Computed values

* magnesium mercury cadmium selenide MgHg₂Cd₂Se₅ (space group I4̄m2): r2SCAN+rVV10 and r2SCAN (remark: signs depend on the cell's orientation) piezoelectric matrix element d15 (strain-charge form) -14.7 pC/N, piezoelectric matrix element d31 (strain-charge form) -6.5 pC/N
* KIO₃ (space group R3c): r²SCAN electron Fröhlich parameter α_e 3.89, electron-polaron binding energy E_b 117 meV, polaron mass for electrons 1.7 m₀, hole polaron coupling constant (Froehlich alpha) 4.97, E_b (hole polaron) 152 meV, m* (hole polaron) 4.1 m₀
* SrPt4P6 (space group C2/c): r2SCAN + spin-orbit coupling (remark: The undoped crystal's own electrons and holes change the coefficient by 10 μV/K or more up to 10¹⁸ per cm³ at 600 K and up to 10¹⁹ at 900 K, and the second set's often at heavier doping and lower temperature too. Those values, of which some even have their sign reversed, hang on the gap, and on giving electrons and holes the same relaxation time. r2SCAN usually makes a gap too narrow. HSE06 gives these bands a gap of 0.84 eV) undoped thermopower at 300 K with ∇T along the direction of best electrical conduction -549 uV/K, undoped thermopower at 600 K with ∇T along the direction of best electrical conduction -341 uV/K, undoped thermopower at 900 K with ∇T along the direction of best electrical conduction -258 uV/K, Seebeck coeff. (intrinsic, 2nd most conductive direction, 300 K) -82 uV/K, Seebeck coeff. (intrinsic, 2nd most conductive direction, 600 K) -4 uV/K, Seebeck coeff. (intrinsic, 2nd most conductive direction, 900 K) -5 uV/K
* Rh(SO₄)F (space group P1̄), T/K = 300: r²SCAN 50% thermal conductivity accumulation frequency at 100 nm grain size 81 cm-1, 90% thermal conductivity accumulation frequency at 100 nm grain size 250 cm-1
* indium gallium antimonide InGa₂Sb₃ (space group Cc), holes in the valence band: r2SCAN + spin-orbit coupling (remark: The undoped crystal's own electrons and holes change the coefficient by 10 μV/K or more up to 10¹⁸ per cm³ at 300 K, up to 10¹⁹ at 600 K and up to 10¹⁹ at 900 K, and the second set's often at heavier doping and lower temperature too. Those values, of which some even have their sign reversed, hang on the gap, and on giving electrons and holes the same relaxation time. r2SCAN usually makes a gap too narrow. HSE06 gives these bands a gap of 0.40 eV) thermoelectric power at 600 K and a carrier density of 1e+18 cm⁻³ -13 uV/K, thermoelectric power at 600 K and a carrier density of 1e+19 cm⁻³ 262 uV/K, thermoelectric power at 600 K and a carrier density of 1e+20 cm⁻³ 126 uV/K
* KHSeO₃ (space group P1̄): r²SCAN per-axis rms displacement of K atoms from equilibrium at 298 K 0.143 Å, per-axis rms displacement of H atoms from equilibrium at 298 K 0.177 Å, per-axis rms displacement of Se atoms from equilibrium at 298 K 0.123 Å, per-axis rms displacement of O atoms from equilibrium at 298 K 0.148 Å
* chalcopyrite AgInSe₂ (space group I4̄2d), T/K = 300: r2SCAN+rVV10 κ_ph 0.53 W m⁻¹ K⁻¹, κ_L (isotopically pure) 0.53 W m⁻¹ K⁻¹, κ_lat (grain size 100 nm) 0.48 W m⁻¹ K⁻¹, lattice contribution to the thermal diffusivity 0.37 mm²/s, C_V 1.45 MJ/(m³ K), mode-heat-capacity-weighted average anharmonic linewidth as a percentage of frequency 6.5 [measured: thermal conductivity 0.99 W/(m K) (polycrystal, 300 K)]
* La₂Se₂S (space group Cmc2₁): r²SCAN n_a 2.683, refractive index for polarisation parallel to the b-axis 2.742, refractive index for polarisation parallel to the c-axis 2.643
* SrCl₂·6H₂O (space group P321): r2SCAN and r2SCAN+rVV10 static relative permittivity 6.3 [measured: static permittivity 8.52 (298 K)]
* yttrium indium selenide YInSe₂ (space group R3m): r2SCAN and r2SCAN+rVV10 static relative permittivity 34.8
* strontium copper oxide SrCu₂O₄ (space group I4₁/a), holes in the valence band: r2SCAN + spin-orbit coupling (remark: The undoped crystal's own electrons and holes change the coefficient by 10 μV/K or more up to 10¹⁸ per cm³ at 600 K and up to 10¹⁹ at 900 K, and the second set's often at heavier doping and lower temperature too. Those values, of which some even have their sign reversed, hang on the gap, and on giving electrons and holes the same relaxation time. r2SCAN usually makes a gap too narrow. HSE06 gives these bands a gap of 2.30 eV; The holes are so heavy that they may hop rather than move in bands, which the calculation assumes) thermoelectric power at 900 K and a carrier density of 1e+18 cm⁻³ -88 uV/K, thermoelectric power at 900 K and a carrier density of 1e+19 cm⁻³ 331 uV/K, thermoelectric power at 900 K and a carrier density of 1e+20 cm⁻³ 510 uV/K, thermoelectric power at 900 K and a carrier density of 1e+21 cm⁻³ 320 uV/K
* cesium praseodymium mercury selenide CsPrHgSe₃ (space group Cmcm), T/K = 300: r2SCAN+rVV10 κ-weighted median phonon group velocity for transport along the most conductive direction 1.2 km s⁻¹, median τ of heat-carrying phonons along the κ_max direction 8.0 ps